Computed values

r²SCAN+U predicts that SrV₂O₆ (Pnma) has a volume of 12.5 Å³/atom. When it is measured, the volume is 12.49 Å³/atom (diffraction).
DFT-r2SCAN gives CaTi2SnO6 (P21/m) (no spin) a volume of 11.6 Å³/atom.
DFT-r2SCAN gives Na2CN2 (C2/m) a volume of 12.7 Å³/atom.
DFT-r2SCAN predicts that TaBeGa (P6₃/mmc) has a volume of 13.4 Å³/atom.